DFT results

Within HSE06, Sn2Zn2Se3Te (Cm) is found to have a calculated E_g^dir of 1.275 eV.
Within TASK, Li2BiSbSe4 (P2/m, monoclinic) is found to have a calculated E_g^dir of 1.665 eV.
Within evGW0@PBEsol, LaScTa2O8 (C2) (-3% biaxial strain in the (100) plane, other dimensions held) is found to have a calculated E_g^dir of 6.060 eV.
Measurements on WMoSe4 (alloy, P63/mmc) at ambient pressure find a smallest direct gap of 1.6 eV (80 K, reflectance). Within HISS, WMoSe4 (Cm, monoclinic) (at a pressure of 6 GPa) is found to have a calculated E_g^dir of 1.812 eV.
Measurements on unstrained ZnO (wurtzite, P63mc) find a band gap of 3.37 eV. Within PBEsol, wurtzite ZnO (P63mc) (+1% uniaxial strain along [1-100]) is found to have a calculated E_g^dir of 0.689 eV.
Within r2SCAN, YPb2SbO6 (C2/m, monoclinic) (+3% shear, axes [001] and [010]) is found to have a calculated E_g^dir of 2.858 eV.
RbI2 (C2/m) (on the lattice of CsI2) was studied in HSE06, where its calculated E_g^dir equals 2.916 eV.
boron monoselenide (R-3m, rhombohedral) (+2% equibiaxial strain in (0001)) was studied in HSE06+D3(BJ), where its calculated E_g^dir equals 3.690 eV.
Measurements on SnS2 (P-3m1) find a smallest direct gap of 2.88 eV (optical measurement). Within B1WC, 2H-stannic sulfide is found to have a calculated E_g^dir of 2.814 eV.
Within HISS, BeGeAs2 (I-42d, tetragonal) is found to have a calculated E_g^dir of 1.982 eV.
Within r2SCANh, tripotassium orthovanadate (I-42m, tetragonal) is found to have a calculated E_g^dir of 5.054 eV.
Within mBEEF, KMgSb (P4/nmm, tetragonal) is found to have a calculated E_g^dir of 1.729 eV.
Within HSE03, RbAcSeTe (R3m, rhombohedral) (in the KAcSeTe lattice) is found to have a calculated E_g^dir of 2.879 eV.
In2GaAl2N5 (R3m, rhombohedral) (under uniaxial strain of +2% in the [1-100] direction) was studied in HSE06, where its calculated E_g^dir equals 1.871 eV.
In the lab, Cd0.2Zn0.8Se (alloy, zincblende, F-43m) shows a band gap of 2.37 eV (film, 300 K, spectroscopic ellipsometry). CdZn4Se5 (I-4m2, tetragonal) (in the MgZn4Se5 lattice) was studied in HSE06, where its calculated E_g^dir equals 2.148 eV.
Within PBEsol0+SOC, Cu2InAlS3Se (P1, triclinic) is found to have a calculated E_g^dir of 2.615 eV.